Simulation summary

Q: What does r2SCAN meta-GGA give for Hf3TiO8 in Amm2?
A: The calculated VBM–CBM gap is 3.10 eV.

Q: What does DFT-LDA give for TiPBr in P3m1 (remark: doubtful)?
A: The hole eff. mass (directional harmonic avg.) is 1.824 mₑ.

Task: estimate the DFT (PBE) result for Nd<sub>11</sub>Ni<sub>4</sub>In<sub>9</sub> in Cmmm.
Answer: a 14.87 angstrom, cell parameter along the b axis 22.29 angstrom and lattice constant c 3.763 angstrom
In experiments on it, a = 14.729 Å (polycrystal, powder X-ray diffraction, on the paper's own axes).

Task: estimate the MACE-MPA-0+D3(BJ) (machine-learned potential) result for Sc<sub>2</sub>Y<sub>2</sub>AlN<sub>5</sub> in C2/m.
Answer: average volume per atom 12.0 Å³/atom